With HSE, we obtain for cubic Sr3CaO [Pm-3m, #221] a DOS within ~0.2 eV of EF of 0.363 states/eV per atom.
Calculations on Mg2PbGeO4 [Cm] with PBEsol+D3(BJ) (remark: doubtful: it includes the strain energy of another functional's geometry) yield a ΔEf of -1.74 eV per atom.
With rev-vdW-DF2, we obtain for PbZnSSe [R3m] (at 2 GPa) (remark: doubtful: the gap is so narrow that the bands may be inverted) a me* of 0.54 m₀.
With HSE, we obtain for antiperovskite FeCo3N (under uniaxial strain of +2.4% in the [110] direction) a net spin moment of 1.60 μB per atom.
Calculations on In4NP2As [P3m1] with GGA-PBEsol yield a cell volume per atom of 23.4 Å3/atom.
Calculations on tetragonal Fe2CuAlC [P4/mmm, #123] with LDA yield a bulk modulus B of 242 GPa.
Calculations on tetragonal YCoFeGe2 [I-4m2, #119] with r²SCAN yield a crystal density of 7.411 g/cm³, a mean nearest-neighbour distance of 2.465 Å, a unit cell dimension a of 3.982 Å, a c lattice constant of 9.861 Å and an average distance from the Fe site to its 4 nearest neighbors of 2.305 Å.
With vdW-DF-C09, we obtain for tetragonal FePt2Ga [I4/mmm, #139] a DOS within ~0.2 eV of EF of 0.845 states/eV per atom, an average Fermi velocity of 2.877 10⁵ m/s, a spin polarization around the Fermi energy of -71.48 % and a maximum atom-resolved spin moment of 2.840 μ_B.
With PET-OMat-S (machine-learned potential), we obtain for La2Ni2SnSiP2 [P4mm] a cell volume per atom of 20.8 Å3/atom.
Calculations on orthorhombic Pb4SiGe3 [Pmm2, #25] with GGA-PBEsol yield a cell volume per atom of 29.4 Å3/atom.
With HSE, we obtain for In2Al4P5Sb [P3m1] a unit cell dimension a of 4.048 Å, a c lattice constant of 19.87 Å, a crystal density of 3.618 g/cm³, a mean nearest-neighbour distance of 2.420 Å, a minimum first-shell distance around P of 2.355 Å and a maximum first-shell P–neighbour separation r_max of 2.541 Å.
Calculations on orthorhombic Sc4TeS2 [Cmcm, #63] ((010) plane strained biaxially by +1%) with GGA-PBEsol yield a DOS within ~0.4 eV of EF of 0.602 states/eV per atom, an energy relative to the unstrained structure of 1.226 meV atom⁻¹ and a half-trace of the in-plane stress tensor (compression negative) of 1.011 GPa.
Calculations on rhombohedral Hg4PbTe5 [R-3m, #166] with HSE (remark: doubtful) yield a DOS within ~0.2 eV of EF of 0.351 states/eV per atom.
With GGA-PBEsol, we obtain for cubic NiPtPdCu [F-43m, #216] a net spin moment of 0.33 μB per atom.
Calculations on trigonal Hg3Zn3SSe5 [P3m1, #156] with PET-MAD-S 1.6 (machine-learned potential) yield a Voigt–Reuss–Hill shear modulus of 19.49 GPa, a VRH Young's modulus of 52.15 GPa, a single-crystal elastic constant C11 of 76.64 GPa, a single-crystal elastic constant C12 of 40.49 GPa, a single-crystal elastic constant C13 of 36.41 GPa and a single-crystal elastic constant C33 of 106.5 GPa.
Calculations on Sc6As4SeS [C2] with r²SCAN yield a unit cell dimension a of 6.668 Å, a b of 11.53 Å, a c lattice constant of 6.660 Å, a crystal density of 4.684 g/cm³, a mean nearest-neighbour distance of 2.690 Å and a β (conventional cell) of 109.5 degrees.
With GGA-PBEsol, we obtain for hexagonal CsRbLa2O4 [P-6m2, #187] (under uniaxial strain of -3% in the [1-100] direction) a computed Eg^dir of 2.951 eV.
Calculations on ε-bismuth oxide ((001) plane strained biaxially by -3.6%) with GGA-PBEsol yield a hole effective mass (harmonic mean over directions) of 0.687 m₀, an energy relative to the unstrained structure of 15.65 meV atom⁻¹ and a half-trace of the in-plane stress tensor (compression negative) of -3.878 GPa.
With PET-OMat-S (machine-learned potential), we obtain for tetragonal NiIn4 [I41/a, #88] a bulk modulus B of 49 GPa.
With SOGGA, we obtain for tetragonal MnFe2MgN [P4/mmm, #123] ((001) plane strained biaxially by -1%) a DOS within ~0.2 eV of EF of 0.817 states/eV per atom, a spin polarization around the Fermi energy of -15.80 %, a maximum atom-resolved spin moment of 1.543 μ_B, a spin-orbit-induced magnetic anisotropy energy (positive for an easy axis) of -0.025 meV atom⁻¹, a magnetocrystalline anisotropy energy density (positive for an easy axis) of -0.375 MJ/m³ and a μ_orb of the most magnetic element of 0.032 μ_B.
With LAK, we obtain for rhombohedral BaRa2Ga3Si3H3 [R3, #146] (cell parameters taken from BaRa2Al3Si3H3) a computed E_gap of 1.11 eV.
Calculations on tetragonal Ir3Co4Pt [P4mm, #99] with optPBE-vdW yield a DOS within ~0.2 eV of EF of 1.391 states/eV per atom, a spin polarization around the Fermi energy of -15.48 % and a maximum atom-resolved spin moment of 1.718 μ_B.
With HSE06+D3(BJ), we obtain for rhombohedral C6H18B3Cl6N3Pb3 [R3c, #161] (remark: without LO-TO splitting) a highest Γ-point phonon frequency of 3576 cm-1.
Calculations on orthorhombic ScInSi2O7 [Imma, #74] ((001) plane strained biaxially by -3%) with GGA-PBEsol yield a computed Eg^dir of 3.405 eV.
With M06, we obtain for InGa3Te2Se2 [Cm] (remark: doubtful: the result may owe much to the strain of another method's geometry) a computed E_gap of 1.48 eV.
With evGW0@r2SCAN, we obtain for monoclinic SrTi3O7 [P21/m, #11] (under uniaxial strain of +2% in the [100] direction) a computed Eg^dir of 5.207 eV.
In experiments on BaSi2 (P6/mmm), the volume is 26.87 Å³/atom (diffraction). With rVV10+SOC, we obtain for hexagonal barium disilicide (BaSi2) [P6/mmm, #191] a cell volume per atom of 25.9 Å3/atom.
With GGA-PBEsol, we obtain for Zr3Pt2NiGe3 [P3m1] (+1% biaxial strain in the (11-20) plane) a hole effective mass (harmonic mean over directions) of 0.501 m₀, an energy relative to the unstrained structure of 2.963 meV atom⁻¹ and a half-trace of the in-plane stress tensor (compression negative) of 2.548 GPa.
Calculations on monoclinic FeCo3Si2 [C2/m, #12] (C2/m configuration, 47% heteroatomic pairs) with PBEsol+DMFT yield a largest screened d-shell local moment in the paramagnetic phase of 2.195 μ_B and a largest instantaneous d-shell magnetic moment of 2.486 μ_B.
Calculations on cubic PbSrBiSbO6 [F-43m, #216] with HLE17 yield a hole effective mass (harmonic mean over directions) of 0.781 m₀.
Calculations on Ca4AsS2Cl [I4/mmm] with PET-OMAD-S (machine-learned potential) (remark: without LO-TO splitting) yield a highest Γ-point phonon frequency of 234 cm-1.
Calculations on orthorhombic SrV2O4 [Cmcm, #63] with PET-OMat-S (machine-learned potential) yield a lowest zone-centre optic mode frequency (negative when imaginary) of -210.6 cm-1.